## Y2BC2H in No. 62
r2SCAN results
average volume per atom: 14.2 Å³ per atom

## VS in Pnma
PBEsol results
net magnetization: 0.00 μ_B/atom

## Ag4NiPa in No. 59
r2SCAN results
remark: the magnetic order is undecided
net magnetization: 0.04 μ_B/atom

## paramontroseite VO2 in Pnma
r2SCAN+DMFT at 600 K, paramagnetic results
largest equal-time local moment ⟨m_z²⟩^(1/2) from dynamical mean-field theory (DMFT): 1.56 μ_B
max. long-lived local moment m_z (DMFT, PM phase): 0.70 μ_B
E_g (DMFT, paramagnetic): 0.0 eV
observed: VO2 (monoclinic, P21/c): optical gap 0.62 eV (semiconducting phase, just below the 340 K transition, optical measurements)

## Mn4O10Si in No. 113
r2SCAN+U results
average volume per atom: 8.9 Å³ per atom

## NSc4 in No. 64
r2SCAN results
average volume per atom: 19.8 Å³ per atom

## NiCoSnS4 in Imma
r2SCAN+rVV10 results
E_f: -0.51 eV atom⁻¹

## BeCd2O3 in No. 36
HSE06, with r2SCAN's spin-orbit correction results
theoretical absorber band gap in the cell: 2.19 eV

## Co2CuSe3 in No. 164
r2SCAN results
D_calc: 6.50 g/cm3
E_compound − E_competing phases: 79 meV/atom
E_coh: 3.73 eV atom⁻¹
DOS at E_F: 0.41 per eV per atom

## Ga2RhV in No. 123
r2SCAN results
E_f: -0.48 eV atom⁻¹

## Fe5Rh8Si3 in No. 221, double counting: fixed, bands: r2scan, kelvin: 600
r2SCAN+DMFT at 600 K with a fixed double counting results
relative DMFT spectral weight of the magnetic ions at the poorer gap edge (taken as 0 for no gap or a gap set by a wide band): 0.00 %
mean long-time local moment on iron in dynamical mean-field theory: 2.82 μ_B

## BSc3Se6 in No. 187
r2SCAN+rVV10 results
D_calc: 4.09 g/cm3
E_compound − E_competing phases: 281 meV/atom
E_coh: 4.77 eV atom⁻¹

## Th4AuAs3 in I4/mmm
r2SCAN+rVV10 results
net magnetization: 0.00 μ_B/atom

## La5Cr5O14 in C2
r2SCAN+U results
theoretical band gap: 1.74 eV

## Ga2TeSe2 in I41md
r2SCAN+rVV10 results
average volume per atom: 28.3 Å³ per atom
observed: volume 28.26 Å³/atom (diffraction)

## AsFMgSr in No. 129
AFQMC on cohesion (against r2SCAN+rVV10) results
AFQMC correction to the cohesive energy: -0.24 eV atom⁻¹